{"compound": "Bi2VSbO8", "space_group": "I-4", "method": "LDA", "mean atomic volume [Å³ per atom]": 12.8}
{"compound": "InGa2Al2As5", "space_group": "I-4m2", "system": "-3% uniaxial strain along [110]", "method": "r2SCAN", "mean atomic volume [Å³ per atom]": 23.6}
{"compound": "VMoSi3Ge", "space_group": "Cm", "system": "+4.5% biaxial strain in the (100) plane", "method": "vdW-DF2", "mean atomic volume [Å³ per atom]": 15.8}
{"compound": "Si3Se4", "space_group": "C2/m", "method": "HSE06", "mean atomic volume [Å³ per atom]": 20.7}
{"compound": "Ba2AuAs", "space_group": "R-3m", "method": "PBEsol", "mean atomic volume [Å³ per atom]": 35.8}
{"compound": "Zr2N2Te", "space_group": "P63/mmc", "method": "revTPSS", "mean atomic volume [Å³ per atom]": 16.6}
{"compound": "Ru3Zn2Si", "space_group": "P2/m", "method": "r2SCAN+SOC", "mean atomic volume [Å³ per atom]": 13.0}
{"compound": "Rh3Sn", "space_group": "I4/mmm", "system": "-1% biaxial strain in the (100) plane", "method": "r2SCAN", "mean atomic volume [Å³ per atom]": 15.0}
{"compound": "Rb2KTlBr4", "space_group": "P2/m", "method": "PBEsol", "mean atomic volume [Å³ per atom]": 37.6}
{"compound": "ordered Ba0.2Sr0.6Ca0.2O", "space_group": "Cm", "method": "r2SCAN", "mean atomic volume [Å³ per atom]": 17.3}
{"compound": "TaNb5N6", "space_group": "P-62m", "method": "PET-OMat-S (machine-learned potential)", "mean atomic volume [Å³ per atom]": 10.9}
{"compound": "Nb4Au", "space_group": "C2/m", "method": "r2SCAN", "mean atomic volume [Å³ per atom]": 17.8}
{"compound": "MgB2SeS3", "space_group": "Cm", "method": "LDA", "mean atomic volume [Å³ per atom]": 17.0}
{"compound": "HgSnBiAs", "space_group": "I212121", "method": "OFR2", "mean atomic volume [Å³ per atom]": 32.5}
{"compound": "SiO2 (silicon(IV) oxide)", "space_group": "I-4", "method": "HISS", "mean atomic volume [Å³ per atom]": 16.4, "experimental value": "SiO2 (P3221): volume = 12.55 Å³/atom (diffraction)"}
{"compound": "ordered Cd0.5Zn0.5AlInO4", "space_group": "Cm", "method": "r2SCAN+rVV10", "mean atomic volume [Å³ per atom]": 11.6}
{"compound": "ScSb3Se3Te3", "space_group": "Pm", "method": "r2SCAN+rVV10+SOC", "mean atomic volume [Å³ per atom]": 29.6}
{"compound": "Sc2GeS", "space_group": "I-42d", "method": "BEEF-vdW", "mean atomic volume [Å³ per atom]": 27.2}
{"compound": "Pd3Cu", "space_group": "I4/mmm", "method": "PET-OMat-S (machine-learned potential)", "mean atomic volume [Å³ per atom]": 14.5}
{"compound": "NaAu2PSe4", "space_group": "I222", "system": "at 1.5 GPa", "method": "PBEsol", "mean atomic volume [Å³ per atom]": 23.3}
{"compound": "MgGe2S2Se", "space_group": "Immm", "method": "LDA", "mean atomic volume [Å³ per atom]": 19.1}
{"compound": "MgCd2HgS4", "space_group": "Pm", "system": "-1.2% uniaxial strain along [001]", "method": "PET-MAD-S 1.6 (machine-learned potential)", "mean atomic volume [Å³ per atom]": 24.8}
{"compound": "YHf2B6", "space_group": "P6/mmm", "method": "PBEsol", "mean atomic volume [Å³ per atom]": 10.4}
{"compound": "Y4C2SbAs", "space_group": "P-6m2", "method": "r2SCAN", "mean atomic volume [Å³ per atom]": 21.3}
{"compound": "AgAsO3", "space_group": "C2/m", "method": "HISS+SOC", "mean atomic volume [Å³ per atom]": 12.0, "experimental value": "AgAsO3 (Pca21): volume = 13.57 Å³/atom (diffraction)"}
{"compound": "Ga5NAs4", "space_group": "R3m", "method": "r2SCAN", "mean atomic volume [Å³ per atom]": 20.4}
{"compound": "Na2CuAs", "space_group": "Cmcm", "method": "r2SCAN", "mean atomic volume [Å³ per atom]": 20.7}
{"compound": "Ca2Au2AsBi", "space_group": "P3m1", "method": "PBEsol+D3", "mean atomic volume [Å³ per atom]": 22.6}
{"compound": "D022 NbNi3", "system": "+2% uniaxial strain along [001]", "method": "PBEsol", "mean atomic volume [Å³ per atom]": 12.0, "experimental value": "unstrained NbNi3 (I4/mmm): volume = 12.14 Å³/atom (diffraction)"}
{"compound": "2H-tungsten(IV) selenide", "method": "rev-vdW-DF2", "mean atomic volume [Å³ per atom]": 20.8, "experimental value": "volume = 20.26 Å³/atom (diffraction)"}
{"compound": "Mg2TeS", "space_group": "Cm", "method": "AM05", "mean atomic volume [Å³ per atom]": 27.7}
{"compound": "ZnSe", "space_group": "P42/mnm", "method": "SevenNet-0 (machine-learned potential)", "mean atomic volume [Å³ per atom]": 24.9, "experimental value": "ZnSe (F-43m): volume = 22.55 Å³/atom (diffraction)"}